| crystal | space group | theory | result | expt. |
|---|---|---|---|---|
| GaAlSbAs | R3m | HSE06 | computed direct band gap 0.22 eV | - |
| Mg5In6O8(PO4)4 | C2/m | r2SCAN+rVV10 | computed direct band gap 3.10 eV | - |
| YCuS2 | No. 62 | HSE06 | computed direct band gap 2.74 eV; computed energy gap including spin-orbit interaction 2.63 eV | - |
| Ba2La(CO3)3F | P21/m | r2SCAN | computed direct band gap 4.81 eV | - |
| Rb2MgZn2Si2H10 | No. 2 | HSE06 | computed direct band gap 4.41 eV | - |
| monoclinic silver antimony disulfide | No. 15 | HSE06 | computed direct band gap 2.14 eV | band gap 1.7 eV (miargyrite) |
| Al2H6B3C3P5O20 | No. 4 | HSEsol | computed direct band gap 6.72 eV; density 2.34 g/cc; E_compound − E_competing phases 21 meV per atom | - |
| Ba2Nb2TeO10 | No. 61 | HSE06 | computed direct band gap 4.98 eV; computed energy gap including spin-orbit interaction 4.96 eV | - |
| NaAgBeSiS4 | No. 20 | HSE06 | computed direct band gap 3.82 eV | - |
| CsMgScSe2S | No. 10 | HSE06 | computed direct band gap 1.96 eV; computed energy gap including spin-orbit interaction 1.84 eV | - |
| Cu2SiS3 | No. 36 | HSE06 | computed direct band gap 1.09 eV | Cu2SiS3 (Cc): band gap 2.56 eV (powder) |
| NbW2Se2S3Cl | No. 6 | HSE06+D3 | computed direct band gap 1.48 eV; computed energy gap including spin-orbit interaction 0.99 eV; density 7.70 g/cc; E_compound − E_competing phases 29 meV per atom | - |
| BeThSiO5 | No. 14 | HSE06 | computed direct band gap 6.61 eV | - |
| Li2BiSbO6 | P2/c | HSE06 | computed direct band gap 2.89 eV | - |
| LiMo3Re3Te8 | No. 146 | HSE06 | computed direct band gap 1.31 eV | - |
| Cs16W7O29 | No. 1 | HSE06 | computed direct band gap 3.46 eV | - |